We ran DFT (r2SCAN) on Rh2Sn6Ge (P-3m1) and found that its average volume per atom is 24.5 Å^3/atom.
When monoclinic Sc4ZrN2 (P21/m) is calculated with DFT (r2SCAN), the average volume per atom is 16.9 Å^3/atom.
We ran r2SCAN+rVV10 on Co2Te3 (P-31c) and found that its average volume per atom is 20.7 Å^3/atom.
We ran DFT (r2SCAN) on monoclinic Ta2ON2 (P2/m) and found that its average volume per atom is 11.5 Å^3/atom.
We ran r2SCAN+rVV10 on cubic zirconium diselenide (ZrSe2) (Fd-3m) (spin polarisation off) and found that its average volume per atom is 26.0 Å^3/atom.
When tetragonal KMnO2 (I-42d) is calculated with DFT (r2SCAN), the average volume per atom is 14.5 Å^3/atom.
We ran DFT (r2SCAN) on cubic CoBe4Ga (F-43m) and found that its average volume per atom is 8.8 Å^3/atom.
We ran DFT (r2SCAN) on trigonal Na3Y2TiSe6 (P-3m1) and found that its average volume per atom is 24.3 Å^3/atom.
When orthorhombic YAg2ScO4 (Pnnm) is calculated with DFT (r2SCAN), the average volume per atom is 15.1 Å^3/atom.
We ran DFT (r2SCAN) on tetragonal YRhZnSi (I4/mmm) and found that its average volume per atom is 18.5 Å^3/atom.
When Sr2GeO3 (P-3) is calculated with DFT (r2SCAN), the average volume per atom is 16.8 Å^3/atom.
When orthorhombic V5Mn2Zn3 (Pmma) (spin polarisation off) is calculated with DFT (r2SCAN), the average volume per atom is 12.7 Å^3/atom.
We ran DFT (r2SCAN) on tetragonal TaNi3CuZn2Ga (P4/nmm) and found that its average volume per atom is 12.6 Å^3/atom.
When Ti2BS (P63/mmc) is calculated with DFT-PBEsol, the average volume per atom is 12.9 Å^3/atom.
When tetragonal CaAg2HfO4 (P42/nnm) is calculated with DFT (r2SCAN), the average volume per atom is 20.1 Å^3/atom.
When monoclinic K3CuSb2 (P21) is calculated with DFT (r2SCAN), the average volume per atom is 34.9 Å^3/atom.
We ran DFT (r2SCAN) on monoclinic TlRuO4 (P2/c) and found that its average volume per atom is 12.4 Å^3/atom.
We ran DFT (r2SCAN) on orthorhombic CaNiN2 (Ibam) and found that its average volume per atom is 16.2 Å^3/atom.
When monoclinic TiMo3B8 (Pm) is calculated with DFT (r2SCAN), the average volume per atom is 8.8 Å^3/atom.
When monoclinic BiMoO4 (P21/c) is calculated with r2SCAN+rVV10, the average volume per atom is 13.4 Å^3/atom.
When orthorhombic InTa3N6 (Cmcm) is calculated with DFT (r2SCAN), the average volume per atom is 13.4 Å^3/atom.
We ran DFT (r2SCAN) on tetragonal FeIrPd2 (I4/mmm) and found that its average volume per atom is 14.2 Å^3/atom.
When monoclinic Cu3ZnTe4 (Cm) is calculated with r2SCAN+rVV10, the average volume per atom is 24.8 Å^3/atom.
We ran DFT (r2SCAN) on CsCN (R3m) and found that its average volume per atom is 25.4 Å^3/atom.
We ran DFT (r2SCAN) on monoclinic NbVO5 (Cc) and found that its average volume per atom is 11.2 Å^3/atom.
We ran r2SCAN+rVV10 on tetragonal InAl4As5 (I-4) and found that its average volume per atom is 23.6 Å^3/atom.
When tetragonal BaAu3GaS4 (P4/nmm) is calculated with DFT (r2SCAN), the average volume per atom is 26.1 Å^3/atom.
We ran r2SCAN+U on monoclinic NiGaO3 (P21/m) and found that its average volume per atom is 10.7 Å^3/atom.
When AlB2-type uranium diboride is calculated with DFT (r2SCAN), the average volume per atom is 11.1 Å^3/atom. Measurements on it find a volume of 11.28 Å³/atom (diffraction).
When tetragonal Ni5N (I4/m) is calculated with DFT (r2SCAN), the average volume per atom is 10.0 Å^3/atom.
When rhombohedral Co3CuSb12 (R-3) is calculated with DFT (r2SCAN), the average volume per atom is 24.0 Å^3/atom.
We ran r2SCAN+rVV10 on tetragonal Y2ScNi2Bi5 (I-42d) and found that its average volume per atom is 25.1 Å^3/atom.